Calculated properties

formula & space group & method & volume per atom [Å^3/atom] & measured \\
\hline
calcium pyroantimonate (Ca$_{2}$Sb$_{2}$O$_{7}$) & No. 227 & r²SCAN & 12.6 & volume 12.27 Å³/atom (diffraction) \\
Mg$_{2}$TiIr$_{2}$ & No. 139 & r²SCAN & 15.9 & - \\
Cu5Au3Te & P4/nmm & r²SCAN & 15.4 & - \\
Ag2HgSnTe4 & P-42m & r2SCAN+rVV10 & 33.3 & - \\